Y4TiSi2O9F6 (Cmcm): calculated and measured properties

Volume
- calculated, r2SCAN+rVV10: 12.52 Å³/atom
- calculated, r2SCAN: 12.62 Å³/atom
- measured: 12.71 Å³/atom (diffraction)